DFT (LDA) gives Cs2 I4 Se1 (I4/mmm, #139) ((001) in-plane biaxial strain of +3%) a calculated Eg of 1.4 eV. When unstrained TiSi2 (Fddd) is measured, the plasma energy is 4.2 eV (Drude fit to optical constants). DFT-PBEsol gives C54 TiSi2 (Fddd) (+2.4% uniaxial strain along [001], other dimensions held) a DOS near EF (about ±0.2 eV) of 0.387 states/eV per atom, an intraband plasma frequency ωp (isotropic average) of 5.071 eV, a direction-averaged ρλ of 12.01 10⁻¹⁶ Ω m² and a stress along the uniaxial loading direction (positive for tension) of 9.226 GPa. mBEEF gives Co1 Ge2 (Pnnm, #58) a DOS near EF (about ±0.2 eV) of 0.388 states/eV per atom. DFT (LDA) predicts that Zn4Cu4As3P (I4mm) has a DOS near EF (about ±0.4 eV) of 0.252 states/eV per atom. DFT (LDA) gives Rh1 Sn2 (Fm-3m, #225) a lowest zone-center optical phonon frequency (negative if imaginary) of 147.5 cm-1. DFT-PBEsol predicts that Be2 S2 Se3 Zn3 (R3m, #160) has a lowest zone-center optical phonon frequency (negative if imaginary) of 42.56 cm-1. In the lab, SnTe (Fm-3m) shows a volume of 31.11 Å³/atom (diffraction). rVV10+SOC gives rock-salt SnTe (Fm-3m) a cell volume per atom of 34 Å^3/atom. LAK predicts that Cl2 H1 K1 (I4/mcm, #140) has a ΔEf of -1.5 eV/atom. DFT (LDA) predicts that ordered ScTlS0.5Se1.5 (P3m1, #156) has a calculated minimum direct energy gap of 0.984 eV. BLYP predicts that Ca2AuPd (P4/mmm) (remark: without LO-TO splitting) has an ω_max(Γ) of 194 cm-1. DFT-r2SCAN predicts that Se4 Sr1 (Cmmm, #65) has a density of 4.589 g/cm^3, a mean NN distance of 2.558 Å, a unit cell dimension a of 4.227 Å, a unit cell dimension b of 16.44 Å, a unit cell dimension c of 4.202 Å and an average distance from the Se site to the atoms in its nearest-neighbour shell of 2.395 Å. SevenNet-l3i5 (machine-learned potential) predicts that Al2 C4 Mo1 Ti5 (P3m1, #156) has a ΔEf of -0.7 eV/atom.